Calculations on AlB3N4 (P-4m2) (at 12 GPa) with DD-r2SCANH yield a computed minimum direct energy gap of 5.688 eV. With B1WC, we obtain for KSbS$_{2}$ (#15) (-1.5% strain applied along the [010] axis) a computed minimum direct energy gap of 2.453 eV. As measured, unstrained KSbS2 (C2/c) has a band gap of 1.67 eV (polycrystal, 300 K, database entry flagged as not calculated). Calculations on YTiPt (P4/nmm) (on the lattice of YScPt) with HSE06 yield a computed bandgap energy of 0.00 eV. Calculations on YZr$_{2}$Rh (#99) with PBEsol yield a lowest zone-center optical phonon frequency (negative if imaginary) of 91.95 cm-1. Calculations on Sb$_{4}$Te$_{3}$ (#166) (at a pressure of 1.5 GPa) with OFR2 yield a mean density of states in a window of roughly ±0.2 eV centred on E$_{F}$ of 0.093 states/eV per atom. Calculations on AgAlSe$_{2}$ (#166) with TASK yield a computed minimum direct energy gap of 2.611 eV. When AgAlSe2 (chalcopyrite, I-42d) is measured, the band gap is 2.55 eV. With HSE06, we obtain for LuNbO$_{4}$ (#50) (remark: without LO-TO splitting) an ω$_{max}$(Γ) of 808 cm-1. Calculations on Ti$_{2}$CuAl$_{3}$ (#166) (ε$_{biax}$ = +0.75% in the (11$\bar{2}$0) plane) with MACE-MPA-0 (machine-learned potential) yield a lowest zone-center optical phonon frequency (negative if imaginary) of 88.19 cm-1. With MACE-MPA-0 (machine-learned potential), we obtain for AgSiF6 (No. 2) a volume per atom of 13.6 A^3/atom. Calculations on VGa (#63) (ε$_{biax}$ = -1.5% in the (001) plane) with CHGNet 0.3.0 (machine-learned potential) yield a lowest zone-center optical phonon frequency (negative if imaginary) of 63.35 cm-1. Calculations on Au$_{3}$AsSe$_{4}$ (#121) with PBEsol yield a mean density of states in a window of roughly ±0.4 eV centred on E$_{F}$ of 0.469 states/eV per atom, a polycrystalline shear modulus in the Voigt-Reuss-Hill approximation of 11.70 GPa, a VRH-averaged elastic modulus E of 33.24 GPa, a single-crystal elastic constant C11 of 79.99 GPa, a single-crystal elastic constant C12 of 65.27 GPa and a single-crystal elastic constant C13 of 65.98 GPa. With PBEsol, we obtain for rutile GeO$_{2}$ a lowest zone-center optical phonon frequency (negative if imaginary) of 150.7 cm-1, a mean high-frequency relative permittivity of 4.409, a mean long-wavelength refractive index of 2.100 and an extraordinary minus ordinary refractive index of 0.067. Measurements on GeO2 (P42/mnm) find an electronic permittivity of 4.1 (in the basal plane) and a refractive index of 2.016 (crystalline, 6-coordinated Ge, at 589 nm, mean over crystal directions if anisotropic). Measurements on GeO2 (hexagonal, P3121) find a size of the birefringence of 0.04. Calculations on YPd (#63) (-2.4% strain applied along the [010] axis) with HSE06 (remark: without LO-TO splitting) yield an ω$_{max}$(Γ) of 178 cm-1. With PBEsol, we obtain for BeZn2SeTeS (Cm) a formation energy from the elements of -0.61 eV/atom. Calculations on ordered MgSe$_{0.5}$Te$_{0.5}$ (#122) (ε$_{biax}$ = -2.4% in the (001) plane) with HSE06 yield a computed bandgap energy of 3.34 eV. With r2SCAN, we obtain for Ba$_{2}$AsI (#166) (remark: doubtful) a reciprocal of the direction-averaged inverse hole effective mass of 1.453 mₑ. Calculations on ordered Ba$_{0.5}$Sr$_{0.5}$NbO$_{3}$ (#225) (at a pressure of 5 GPa) with r2SCAN+rVV10 yield a mean density of states in a window of roughly ±0.2 eV centred on E$_{F}$ of 0.232 states/eV per atom. Calculations on CrGaV2O8 (C2/m) with PBEsol+DMFT yield a maximum PM-phase persistent d-shell moment of 2.904 μB and a max. d-shell μ$_{inst}$ of 3.058 μB. With SCAN+rVV10, we obtain for wurtzite BeTe (#186) (ε$_{biax}$ = +1.2% in the (0001) plane) a volume per atom of 22.8 A^3/atom. Calculations on ordered K$_{2.5}$Rb$_{0.5}$TeF (#139) with PBEsol yield a volume per atom of 29.2 A^3/atom. Calculations on ordered SrSe$_{0.5}$Te$_{0.5}$ (#123) with PBEsol (remark: without LO-TO splitting) yield an ω$_{max}$(Γ) of 154 cm-1. With PET-OMAD-S (machine-learned potential), we obtain for NaGaSi (#129) a polycrystalline shear modulus in the Voigt-Reuss-Hill approximation of 14.66 GPa, a VRH-averaged elastic modulus E of 38.74 GPa, a single-crystal elastic constant C11 of 55.38 GPa, a single-crystal elastic constant C12 of 42.97 GPa, a single-crystal elastic constant C13 of 20.57 GPa and a single-crystal elastic constant C33 of 52.46 GPa. With r2SCAN, we obtain for BaCu$_{2}$Ga (#166) a volume per atom of 22.5 A^3/atom. Calculations on SrGa$_{5}$ (#191) with MACE-MPA-0 (machine-learned potential) yield a formation energy from the elements of -0.28 eV/atom. With TASK, we obtain for Na$_{3}$Ag$_{2}$AuF$_{6}$ (#12) (remark: doubtful) a reciprocal of the direction-averaged inverse hole effective mass of 1.286 mₑ. With PBEsol, we obtain for Y$_{2}$Ag$_{2}$Te (#38) a lattice parameter along the a axis of 7.315 angstrom, a length of lattice vector b of 4.487 angstrom, a cell length c of 7.779 angstrom, a ρ of 6.778 g/cc, an average nearest-neighbor distance ⟨d$_{NN}$⟩ of 2.934 angstrom and a mean separation ⟨d⟩ between silver and its 3 closest neighbors of 2.592 angstrom. Calculations on WC-type MoN with HSE06 yield a volume per atom of 9.8 A^3/atom. Measurements on MoN (P63mc) find a volume of 10.01 Å³/atom (diffraction). With PBEsol, we obtain for Nb$_{7}$Au (#123) (remark: without LO-TO splitting) an ω$_{max}$(Γ) of 245 cm-1. Calculations on ordered Bi$_{2}$S$_{0.5}$Se$_{2.5}$ (#12) with vdW-DF (remark: doubtful: the gap is so narrow that the bands may be inverted) yield a conduction-band effective mass of 0.18 mₑ. Calculations on Zr$_{3}$S$_{5}$Te (#156) (+1.5% strain applied along the [11$\bar{2}$0] axis) with MN12-SX yield a mean density of states in a window of roughly ±0.2 eV centred on E$_{F}$ of 0.114 states/eV per atom. Calculations on VWAl (I4mm) with r2SCAN yield a basal-plane resistivity due to electron-phonon scattering at 300 K of 33.12 μΩ cm, a c-axis ρ$_{e}$-ph at 300 K of 27.62 μΩ cm, a λ$_{ep}$ of 0.330 and an electronic mean free path at T = 300 K of 5.984 nm. Calculations on Ta$_{10}$ZrV (#12) with r2SCAN+rVV10 yield a mean density of states in a window of roughly ±0.4 eV centred on E$_{F}$ of 1.375 states/eV per atom.